AlNa3Sb2 in Ibam was studied in r2SCAN+rVV10, where its mean electron mass equals 0.55 m_e.
BaAuZn in P-6m2 was studied in r2SCAN, where its bulk modulus equals 44 GPa.
AgNa5O4 in C2/m was studied in r2SCAN shifted to the HSE06 gap, where its onset of direct absorption at 1 per μm equals 2.99 eV, its calculated onset above band gap equals 0.22 eV, its onset of direct absorption at 10 per μm equals 3.32 eV, its direct absorption at 589 nm equals 0.00 per μm and its efficiency of an ideal solar cell 0.5 μm thick by direct absorption equals 4.5 %.
Within r2SCAN, BaCu2Zn in R3m is found to have a wavelength (dip in reflectance) of 740 nm and a reflectance (dip in reflectance) of 62 %.
K2AgRhBr6 in P-3m1 was studied in r2SCAN, where its r2SCAN gap without the coupling equals 1.27 eV.
Within r2SCAN, Sc8ZnGa2 in C2/m is found to have a shear modulus of 32.7 GPa, a Young's modulus of 84.2 GPa, a Poisson ratio of 0.29, a density of 3.94 g/cm³, a hydrostatic bulk modulus of 64.9 GPa and a universal anisotropy index of 0.95.
Within r2SCAN, defect chalcopyrite manganese gallium selenide is found to have a Curie Weiss temperature of -39 K. As measured, it has a Curie-Weiss temperature of -23 K (give or take 2, by magnetic susceptibility, on a powder).
TiCoRuZn in F-43m was studied in r2SCAN, where its energy of formation equals -0.3 eV/atom.
Fe9O10 in P-1 was studied in r2SCAN+U, where its elastic constant (C24) equals 11.5 GPa, its elastic constant (C25) equals 4.4 GPa, its elastic constant (C26) equals 5.3 GPa, its elastic constant (C34) equals 7.5 GPa, its elastic constant (C35) equals -6.6 GPa and its elastic constant (C36) equals 4.6 GPa.
Cu2Pd8Sn in C2/m was studied in r2SCAN, where its shear modulus equals 49.7 GPa, its Young's modulus equals 136 GPa, its Poisson ratio equals 0.37, its density equals 11.2 g/cm³, its hydrostatic bulk modulus equals 174 GPa and its universal anisotropy index equals 1.5.
F5MgMn in P21/c was studied in HSE06, where its sizes of the largest moments within atomic spheres (Mn) equals 3.24 μB.
Within r2SCAN, LaIn(PO4)2 in P-3 is found to have a hole mass (in the ab plane) of 2.8 m_e and a hole mass (along c) of 2.5 m_e.
Within r2SCAN, Sr2Ni4InGe3 in P-4m2 is found to have a unscreened plasma energy of free electrons of 4.28 eV, a least unscreened plasma energy over polarisations of 3.46 eV, a lowest plasmon of 13.53 eV, a plasmonic quality −ε1/ε2 at 633 nm of 0.64, a sunlight absorbed by an opaque piece of 38 % and a daylight through a 10 nm film of 39 %.
Within r2SCAN+rVV10, Cl18Cs2EuTa6 in R-3 is found to have an energy of formation of -1.9 eV/atom.
praseodymium gallate (PrGaO3) in Pnma was studied in GW (G0W0@r2SCAN) (remark: 4f levels left out), where its calculated least direct gap equals 6.08 eV, its quasiparticle weight at valence top equals 0.78 and its quasiparticle weight at conduction bottom equals 0.84.
Ba2BiIrO6 in P-1 was studied in r2SCAN, where its gap slope with pressure equals 1.0 meV/GPa, its calculated gap slope with log volume equals -0.14 eV, its calculated least direct gap slope with log volume equals 0.11 eV, its log moment slope with log volume equals 0.28 and its hydrostatic bulk modulus equals 137 GPa.